Calculations on NbPdGa [P-6m2] with PET-OMat-S (machine-learned potential) yield a formation enthalpy of -0.42 eV/atom.

With N12, we obtain for GaScAg [P6_3/mmc] a DOS near EF (about ±0.2 eV) of 0.670 states/eV per atom.

Calculations on Ba2TiMnSe6 [P-3m1] with GGA-PBEsol (remark: not the ground state) yield a net magnetic moment μ of 0.28 μB/atom.

With SOGGA11, we obtain for Sn3PbS4 [Cmmm] a volume per atom of 23.7 Å3/atom.

Calculations on ordered Mg0.5Zn0.5O [R-3m] with rigid-ion Morse (force field) yield a volume per atom of 9.3 Å3/atom.

With DFT-LDA, we obtain for NiRu2 [I4/mmm] a calculated E_gap of 0.00 eV.

With SevenNet-0 (machine-learned potential), we obtain for CuAgAu2 [Immm] a volume per atom of 16.6 Å3/atom.

With GGA-PBEsol, we obtain for ordered ZnSnP1.5As0.5 [C2] a mean bond length at the P site for 4-fold coordination of 2.443 Å.

Calculations on TaV2MoP4 [Pmm2] with GGA-PBEsol yield a formation enthalpy of -0.90 eV/atom.

Measurements on YSeF (Pnma) find a volume of 21.28 Å³/atom (diffraction). Calculations on YSeF [P-6m2] with rVV10 yield a volume per atom of 18.7 Å3/atom.

With r²SCAN, we obtain for Ga3AlAs2Bi2 [Pmm2] a volume per atom of 27.2 Å3/atom.

With HISS, we obtain for Zn4BeSTe4 [I-4] a calculated direct gap Eg,dir of 3.134 eV.